DFT results

According to PW91, Au4FN [P-43m] (5 GPa) has a computed energy band gap of 0.00 eV.
At the PBEsol level, wurtzite AsGa [P63mc] (ε_[11-20] = +2.4%, uniaxial) shows a computed energy band gap of 0.27 eV. When unstrained AsGa (zincblende, F-43m) is measured, the band gap is 1.42 eV (300 K, spectroscopic ellipsometry).
According to PBEsol, Au2CuSn3 [R-3c] (1.5 GPa) has a computed energy band gap of 0.00 eV.
According to HSE06, Sc3GaN4 [P4/mmm] (on the lattice of Sc3InN4) has a computed energy band gap of 1.37 eV.
At the HSE06 level, SSe3Zn4 [P4/mmm] shows a computed energy band gap of 0.00 eV.
According to LAK, B2Te5 [I4/m] has a computed energy band gap of 1.19 eV.
At the r2SCAN level, HfNbTe4 [P2/m] shows a computed energy band gap of 0.00 eV.
At the HSE06@PBE level, Mg2CdZnO4 [Pm] (-0.8% biaxial strain in the (001) plane) shows a computed energy band gap of 2.77 eV.